When Na2Mg3Pb2 (space group Ibam) is calculated with r²SCAN, the mean atomic volume is 25.8 Å³ per atom.
We ran r²SCAN on Mn₂BeAl (space group Fm3̄m, no. 225) and found that its mean atomic volume is 12.4 Å³ per atom.
We ran r²SCAN on ThPb (space group Cmcm, no. 63) and found that its mean atomic volume is 32.0 Å³ per atom. As measured, ThPb (I41/amd) has a volume of 29.15 Å³/atom (diffraction).
When Ti4Al3 (space group P6/mmm) is calculated with r²SCAN, the mean atomic volume is 16.2 Å³ per atom.